{"compound": "CuCd₂GaS₄", "space_group": "I4̄2m", "system": "biaxially strained by -1.2% in the (100) plane", "method": "HSE", "theoretical energy gap [eV]": 1.79}
{"compound": "PtNi₃Si₄", "space_group": "Pm", "method": "DFT-LDA", "average volume per atom [Å3/atom]": 12.3}
{"compound": "Ta₃VO₁₀", "space_group": "Pm", "method": "HSEsol", "theoretical energy gap [eV]": 2.94}
{"compound": "KLiH₂S₂", "space_group": "P4̄m2", "system": "at a pressure of 16 GPa", "method": "GW (G0W0@LDA)", "theoretical energy gap [eV]": 2.93}
{"compound": "AuZn2Ga2", "space_group": "Ccc2", "system": "-1% biaxial strain in the (010) plane", "method": "GGA-PBE", "remark": "doubtful", "out-of-plane strain normal to (010) [%]": 1.096}
{"compound": "HfTaTiO₆", "space_group": "Imm2", "method": "GGA-PBE", "density of states N(E) averaged over approximately EF ± 0.2 eV [states/eV per atom]": 0.552, "spin polarisation of the electronic states near the Fermi level [%]": 95.47, "largest local spin magnetic moment μ_spin [μ_B]": 0.675}
{"compound": "InBAl2As4", "space_group": "Pm", "system": "-2.4% uniaxial strain along [100]", "method": "rev-vdW-DF2", "hole eff. mass (directional harmonic avg.) [mₑ]": 0.176}
{"compound": "O3-NaScO2", "space_group": "R-3m", "method": "rSCAN", "theoretical direct band gap [eV]": 5.209}
{"compound": "Ta₃Ga₂", "space_group": "P4/mbm", "system": "biaxially strained by +1% in the (110) plane", "method": "GGA-PBE", "out-of-plane strain normal to (110) [%]": -0.745}
{"compound": "ZrV₂SSe₅", "space_group": "P3m1", "method": "PBE+D3(BJ)", "density of states N(E) averaged over approximately EF ± 0.2 eV [states/eV per atom]": 0.429, "spin polarisation of the electronic states near the Fermi level [%]": 45.05, "largest local spin magnetic moment μ_spin [μ_B]": 1.064}
{"compound": "Ga₃AlAs₄", "space_group": "P3m1", "system": "at a pressure of 3 GPa", "experiment": "Ga0.75Al0.25As (alloy, F-43m): band gap 1.81 eV (film, 300 K, direct, reflectivity)", "method": "HSEsol", "theoretical direct band gap [eV]": 1.403}
{"compound": "CdMgHg₂STe₃", "space_group": "Amm2", "method": "GGA-PBE", "average volume per atom [Å3/atom]": 33.3}
{"compound": "WV₃Se₇Te", "space_group": "P3m1", "method": "DFT-LDA", "total magnetic moment per atom [μ_B/atom]": 0.16}
{"compound": "Nb₂AsP", "space_group": "Imm2", "system": "uniaxial strain ε = +2% along [001]", "method": "GGA-PBE", "average volume per atom [Å3/atom]": 17.0}
{"compound": "GeSe", "system": "isolated sheet", "method": "HSEsol", "theoretical direct band gap [eV]": 1.343}
{"compound": "BiSb", "space_group": "P6₃/mmc", "method": "GGA-PBEsol", "density of states N(E) averaged over approximately EF ± 0.2 eV [states/eV per atom]": 0.447, "average Fermi velocity [10⁵ m/s]": 7.404, "energy per atom referenced to the P2/m structure [meV per atom]": 69.45}
{"compound": "YScGa4N6", "space_group": "Cm", "system": "-1.6% biaxial strain in the (100) plane", "method": "DFT-LDA", "hole eff. mass (directional harmonic avg.) [mₑ]": 1.997}
{"compound": "rhombohedral KO₃I", "space_group": "R3m", "experiment": "KO3I (P1): volume 17.78 Å³/atom (diffraction)", "method": "GGA-PBEsol", "average volume per atom [Å3/atom]": 17.0}
{"compound": "Y₃NiAlS₇", "space_group": "P6₃", "system": "biaxially strained by -2% in the (0001) plane", "method": "GGA-PBE", "remark": "not the ground state", "strain energy Es [meV per atom]": 5.301, "mean in-plane stress (negative in compression) [GPa]": -2.071}
{"compound": "tetragonal HfO₂", "system": "biaxially strained by +4.5% in the (001) plane", "experiment": "unstrained HfO2 (phase not stated): band gap 5.68 eV", "method": "HSE06@PBE", "theoretical energy gap [eV]": 5.66}
{"compound": "MoB", "space_group": "I4₁/amd", "system": "biaxially strained by -1.6% in the (001) plane", "method": "DFT-LDA", "strain energy Es [meV per atom]": 11.44, "mean in-plane stress (negative in compression) [GPa]": -11.46}
{"compound": "Ni", "experiment": "longitudinal speed of sound 5.6 km/s (isotropic), transverse speed of sound 3.13 km/s, Debye temperature 450 K (face-centered cubic, calorimetric, low-temperature specific heat)", "method": "MEAM (force field)", "speed of sound (longitudinal, polycrystalline) [km/s]": 5.913, "shear sound speed (polycrystalline) [km/s]": 3.230, "Debye temperature ΘD from the average sound velocity [K]": 483.4}
{"compound": "VPtSe4", "system": "sheet", "method": "PET-OMat-S (machine-learned potential)", "mean in-plane stiffness (2D Young's modulus) [N/m]": 42.14}
{"compound": "MnFe", "space_group": "P4/mmm", "method": "LDA (VWN)", "remark": "doubtful", "density of states N(E) averaged over approximately EF ± 0.2 eV [states/eV per atom]": 1.512, "average Fermi velocity [10⁵ m/s]": 3.252}
{"compound": "hexagonal graphite (C)", "system": "biaxially strained by -1.6% in the (0001) plane", "experiment": "unstrained C (graphite, P63/mmc): band gap 0.0 eV (0 K)", "method": "PW91", "theoretical energy gap [eV]": 0.00}
{"compound": "Ba₂ZrSnO₆", "space_group": "P4/mmm", "method": "mBJ", "CBM effective mass [mₑ]": 0.34}
{"compound": "Sr₂HfSnO₆", "space_group": "P4/mmm", "method": "MACE-MPA-0 (machine-learned potential)", "E_form [eV/atom]": -2.94}
{"compound": "Hg₄Te₃Se", "space_group": "P4̄3m", "method": "PET-OMat-S+D3(BJ) (machine-learned potential)", "speed of sound (longitudinal, polycrystalline) [km/s]": 2.690, "shear sound speed (polycrystalline) [km/s]": 1.268, "Debye temperature ΘD from the average sound velocity [K]": 131.5}
{"compound": "GaN", "space_group": "P6₃/mmc", "experiment": "GaN (2H, P63mc): band gap 3.39 eV (300 K)", "method": "PBE0@PBE", "theoretical direct band gap [eV]": 3.554}
{"compound": "HfSi3O8", "space_group": "C2/m", "method": "GGA-PBEsol", "average volume per atom [Å3/atom]": 8.9}
{"compound": "W₂SeTe₃", "system": "isolated sheet, +1.5% in-plane uniaxial strain perpendicular to the shortest lattice vector", "method": "Stillinger-Weber (force field)", "softest optical mode frequency at q = 0 (negative if unstable) [1/cm]": 90.84}
{"compound": "HfTa₂W₂C₅", "space_group": "Imm2", "method": "SevenNet-l3i5 (machine-learned potential)", "softest optical mode frequency at q = 0 (negative if unstable) [1/cm]": -77.70}